formula & space group & system & theory & remark & atomic volume [A^3/atom] & lab value \\
\hline
trigonal BeTe3Zn2 & P3m1 & under 1 GPa & LDA+U & - & 24.8 & - \\
tetragonal RuTi3Zn2 & P4/mmm & - & GGA-PBEsol & - & 14.6 & - \\
K3NbSe4 & I-43m & - & r²SCAN & - & 32.5 & - \\
Mo6As5P & P-62m & - & MACE-MPA-0 (machine-learned potential) & - & 15.6 & - \\
CsNaH2 & R3m & - & PBEsol+D4 & - & 20.6 & - \\
CaGeO3 perovskite & Pnma & -1.5% biaxial strain in the (100) plane & r²SCAN & - & 10.2 & unstrained CaGeO3 (Pnma): volume 10.32 Å³/atom (diffraction) \\
Rb3BAs2 & C2/c & at 3 GPa & PET-MAD-S 1.6 (machine-learned potential) & - & 30.6 & Rb3BAs2 (C2/c) at ambient pressure: volume 34.62 Å³/atom (diffraction) \\
trigonal BaCa2P2 & P-3m1 & +3% [11-20] uniaxial strain & r2SCANh & - & 31.2 & - \\
VF5 & P4/n & at 3 GPa & r2SCAN+D3(BJ) & - & 11.6 & VF5 (Pnma) at ambient pressure: volume 14.16 Å³/atom (diffraction) \\
Au2CdSnSeTe3 & Cm & - & HSE & - & 31.8 & - \\
tetragonal CoPrSi & P4/nmm & - & PET-OMat-S (machine-learned potential) & doubtful: it relaxed to a cell whose proportions differ from the given one's by over 8% & 19.5 & - \\
tetragonal CuMgZn2 & I4/mmm & - & BEEF-vdW & - & 15.5 & - \\
monoclinic Ba4OP & P2/m & - & r²SCAN & - & 41.2 & - \\
trigonal MgTe6Zn5 & P3m1 & - & optB86b-vdW & - & 29.6 & - \\
orthorhombic Ba2F5 & Ibam & - & SOGGA & - & 16.2 & - \\
WN2 & P-6m2 & +1.2% biaxial strain in the (10-10) plane & WC & - & 9.7 & unstrained WN2 (R-3m): volume 13.18 Å³/atom (diffraction) \\